Calculated properties

According to MACE-MPA-0 (machine-learned potential), GaAl2As3 (space group #156) has a volume of 23.5 Å³ per atom.
At the DFT-PBEsol level, zinc blende cadmium telluride (space group #216) shows a volume of 34.4 Å³ per atom. Experimentally, it has a volume of 34.01 Å³/atom (diffraction).
According to SevenNet-0 (machine-learned potential), PtNi3FeY (space group #187) has a volume of 14.9 Å³ per atom.
At the DFT-PBEsol level, TiGeO4 (space group #65) shows a volume of 9.9 Å³ per atom.
At the GFN1-xTB (tight binding) level, Al2AsP (space group P-4m2) shows a volume of 21.4 Å³ per atom.
At the DFT-PBEsol level, Zr4CAs4 (space group I4/mmm) shows a volume of 25.7 Å³ per atom.
According to PET-OMat-S (machine-learned potential), CuNb (space group #194) has a volume of 16.7 Å³ per atom.
According to DFT-PBEsol, SiGeC2O8 (space group #1) has a volume of 12.3 Å³ per atom.
At the DFT-r2SCAN level, YTlS2 (space group #166) shows a volume of 26.2 Å³ per atom.
According to DFT-PBE, TiPtSi (space group Pnma) has a volume of 15.0 Å³ per atom.
According to DFT-r2SCAN, Cs2PdI6 (space group I4/mmm) has a volume of 42.6 Å³ per atom.
According to DFT-r2SCAN, NbZrHfN3 (space group #107) has a volume of 11.5 Å³ per atom.
According to DFT-PBEsol, bcc tantalum metal has a volume of 17.7 Å³ per atom. Experiment gives it a volume of 18.06 Å³/atom (diffraction).
At the DFT-PBE level, Mg2GeSnN4 (space group #7) shows a volume of 13.2 Å³ per atom.
At the DFT-PBEsol level, AlGaIn2N4 (space group #6) shows a volume of 13.1 Å³ per atom.
According to PET-MAD-S 1.6 (machine-learned potential), PdSeS (space group Pca21) has a volume of 21.1 Å³ per atom.